Simulation summary

* hexagonal trizirconium tetranitride (P63/m, no. 176): DFT (r2SCAN) cell volume per atom 17.0 Å3/atom [experiment: Zr3N4 (I-43d): volume = 10.94 Å³/atom (diffraction)]
* Sc9Sn2N8 (P-3m1): DFT (r2SCAN) cell volume per atom 13.3 Å3/atom
* monoclinic Ti6Na2O11 (C2/m, no. 12): DFT (r2SCAN) cell volume per atom 11.4 Å3/atom
* monoclinic Hf2Po (C2/m, no. 12): DFT (r2SCAN) cell volume per atom 27.5 Å3/atom
* orthorhombic AlLiNaCsO3 (Ama2, no. 40): DFT (r2SCAN) cell volume per atom 14.5 Å3/atom
* tetragonal ThY6CaCON6 (P4/mmm, no. 123): r2SCAN+rVV10 cell volume per atom 15.1 Å3/atom
* monoclinic Ta41Sb6Se10 (C2, no. 5): DFT (r2SCAN) cell volume per atom 20.2 Å3/atom
* triclinic CuBi3Cs12O11 (P1, no. 1): r2SCAN+rVV10 cell volume per atom 27.5 Å3/atom
* trigonal MoTiMgO6 (P312, no. 149): DFT (r2SCAN) cell volume per atom 10.9 Å3/atom
* tetragonal Al5Mg2LiTe10 (I-4, no. 82): r2SCAN+rVV10 cell volume per atom 31.7 Å3/atom
* rhombohedral Hf2MgLi2N4 (R-3m, no. 166): DFT (r2SCAN) cell volume per atom 10.5 Å3/atom
* tetragonal Ni4GdBaSi4 (P4/mmm, no. 123): DFT (r2SCAN) cell volume per atom 17.1 Å3/atom
* monoclinic BeCu4Si2S7 (Cc, no. 9): hybrid DFT (HSE06) cell volume per atom 17.3 Å3/atom
* triclinic Fe2Ni11O14 (P-1, no. 2): hybrid DFT (HSE06) cell volume per atom 9.4 Å3/atom
* monoclinic ZnCu2SiTeS3 (Cm, no. 8): hybrid DFT (HSE06) cell volume per atom 20.2 Å3/atom
* cubic Ba4GeP4 (P-43n, no. 218): r2SCAN+rVV10 cell volume per atom 31.2 Å3/atom
* cubic mercury(II) selenide (Pm-3n, no. 223): r2SCAN+rVV10 cell volume per atom 36.2 Å3/atom [experiment: HgSe (F-43m): volume = 28.15 Å³/atom (diffraction)]
* cubic NiV6Ge (Pm-3, no. 200): DFT-PBEsol cell volume per atom 12.6 Å3/atom
* NaSiB3 (R-3m): r2SCAN+rVV10 cell volume per atom 11.7 Å3/atom
* cubic HfMg16Si7O32 (P-43m, no. 215): r2SCAN0 cell volume per atom 9.4 Å3/atom
* TiNaSi2O6 pyroxene (C2/c, no. 15): DFT (r2SCAN) cell volume per atom 11.0 Å3/atom [experiment: volume = 10.94 Å³/atom (260 K, diffraction)]
* LiCuAl2S4 (Pmn21): DFT (r2SCAN) cell volume per atom 19.0 Å3/atom
* EuSc22HfTe12S24 (Pmm2): r2SCANh cell volume per atom 25.5 Å3/atom
* rhombohedral ordered PtSnTe0.75S0.25 (R3, no. 146): r2SCAN+rVV10 cell volume per atom 22.2 Å3/atom